1. Sr₂HfSnO₆ [P4/mmm, no. 123], at 6 GPa: DFT-PBEsol cell volume per atom 13.2 Å^3/atom
2. SnSi₄C₅ [R3m, no. 160], +1% biaxial strain in the (10-10) plane: DFT (LDA) (remark: doubtful: the gap is so narrow that the bands may be inverted) hole conductivity effective mass (directional harmonic mean) 0.588 m_e
3. NbTi2VS8 [P2/m]: SevenNet-0 (machine-learned potential) incompressibility 43 GPa
4. BaSr₂Ti₃O₉ [P4/mmm, no. 123]: r2SCAN+rVV10 (remark: doubtful: it includes the strain energy of another functional's geometry) formation energy per atom -3.56 eV per atom
5. SnSi₅ [Amm2, no. 38]: PET-MAD-S 1.6 (machine-learned potential) formation energy per atom 0.10 eV per atom
6. B₃PAs₂ [Imm2, no. 44]: rev-vdW-DF2 cell volume per atom 13.2 Å^3/atom
7. Li₂Al₂Se₃Te [C2, no. 5]: DFT-PBE computed lowest direct bandgap 2.635 eV
8. Fe₃Au [Pm3̄m, no. 221]: DFT (LDA) (remark: without LO-TO splitting) highest phonon wavenumber at q = 0 (without LO–TO splitting) 274 cm-1
9. Co₂OS [P6̄m2, no. 187]: PW91 (remark: doubtful) average DOS within approximately ±0.2 eV of the Fermi level 0.574 states/eV per atom
10. TaNbCN [P4/mmm, no. 123]: DFT (LDA) cell volume per atom 10.6 Å^3/atom
11. TiNbO₄ [I4̄m2, no. 119], -1.6% uniaxial strain along [110]: DFT-r2SCAN avg. transverse strain εT 0.704 %
12. GeSiS₄ [P4̄m2, no. 115]: r2SCAN+rVV10 formation energy per atom -0.61 eV per atom
13. HfZrTiN3 [P3m1], +0.5% biaxial strain in the (0001) plane: DFT-PBEsol cell parameter a 3.152 Å, c 7.607 Å, mass per unit volume 9.124 g/cc, nearest-neighbor distance averaged over all atoms 2.195 Å, minimum first-shell coordination distance d_min of Hf 2.216 Å, longest Hf–neighbour distance in the first coordination sphere 2.225 Å
14. Cd₅Se₄Te [I4̄m2, no. 119]: PET-OMat-S+D3(BJ) (machine-learned potential) GH 13.74 GPa, VRH Young's modulus 37.60 GPa, elastic stiffness coefficient c11 71.55 GPa, elastic stiffness coefficient c12 29.90 GPa, elastic stiffness coefficient c13 42.32 GPa, elastic stiffness coefficient c33 57.19 GPa
15. WPBr [P6̄m2, no. 187], on the lattice of WPCl: PBE+D3(BJ) average DOS within approximately ±0.2 eV of the Fermi level 0.736 states/eV per atom
16. GeO2 [P6222], on the lattice of TiO2: DFT-PBEsol (remark: without LO-TO splitting) highest phonon wavenumber at q = 0 (without LO–TO splitting) 822 cm-1 [lab value: unstrained GeO2 (rutile, P42/mnm): highest zone-centre phonon = 870 cm⁻¹ (B2g Raman)]
17. TiNiAl₂ [I4/mmm, no. 139], +4.5% uniaxial strain along [001]: DFT-r2SCAN computed band gap 0.00 eV
18. In2GaAl3N6 [P3m1], at 10 GPa: DFT-PBEsol electron effective mass m* 0.19 m_e
19. GaAs, +1% biaxial strain in the (110) plane: DFT-PBE cell volume per atom 24.3 Å^3/atom [lab value: unstrained GaAs (F-43m): volume = 22.59 Å³/atom (diffraction)]
20. SrBiS₂F [P4/nmm, no. 129]: DFT (LDA) (remark: doubtful: it includes the strain energy of another functional's geometry) formation energy per atom -1.96 eV per atom
21. Ga₂AlAs₃ [Imm2, no. 44], +3% biaxial strain in the (001) plane: PET-OMat-S (machine-learned potential) lowest q = 0 optical phonon frequency ν_opt (minus sign if imaginary) 78.27 cm-1
22. CuInC₂O₆ [R3̄, no. 148], +2.25% biaxial strain in the (0001) plane: DFT-PBEsol computed lowest direct bandgap 0.170 eV
23. GeSi₅ [P3m1, no. 156], at 2 GPa: DFT-PBE cell parameter a 3.869 Å, c 18.92 Å, mass per unit volume 2.885 g/cc, nearest-neighbor distance averaged over all atoms 2.356 Å, minimum first-shell coordination distance d_min of Ge 2.381 Å, longest Ge–neighbour distance in the first coordination sphere 2.404 Å
24. PbZnTe₂, 2D slab: DFT-PBE lowest q = 0 optical phonon frequency ν_opt (minus sign if imaginary) 18.35 cm-1
25. Bi₂S₃, 2D slab, on the lattice of Bi2Se3: DFT (LDA) E_vac − E_CBM 5.89 eV
26. MgZnTe₂ [P3m1, no. 156], +2.4% biaxial strain in the (0001) plane, other dimensions held: GLLB-SC hole conductivity effective mass (directional harmonic mean) 0.376 m_e
27. YSc₂Ga₃N₆ [C2, no. 5]: DFT-PBEsol mass per unit volume 5.972 g/cc, nearest-neighbor distance averaged over all atoms 2.125 Å, cell parameter a 5.516 Å, unit cell dimension b 9.290 Å, c 5.489 Å, β (conventional cell) 111.1 °
28. HfSi₃O₈ [Fmm2, no. 42]: MACE-MPA-0 (machine-learned potential) cell volume per atom 20.7 Å^3/atom
29. GeSiS₂Se₂ [C2, no. 5], C2 order with 50% unlike pairs: DFT-HSE06 computed band gap 2.43 eV
30. HfSiO₄ [P3̄m1, no. 164]: RPBE formation energy per atom -2.83 eV per atom [lab value: HfSiO4 (I41/amd): formation enthalpy = -2050 kJ/mol (powder, 298 K, drop solution calorimetry)]
31. Cd5Pb3Te8 [Cm], on the lattice of Cd5Hg3Te8: PBE+D3(BJ) hole conductivity effective mass (directional harmonic mean) 0.470 m_e
32. CdZnTe₂ [P3m1, no. 156], -3% uniaxial strain along [11-20], other dimensions held: MACE-MPA-0 (machine-learned potential) (remark: without LO-TO splitting) highest phonon wavenumber at q = 0 (without LO–TO splitting) 164 cm-1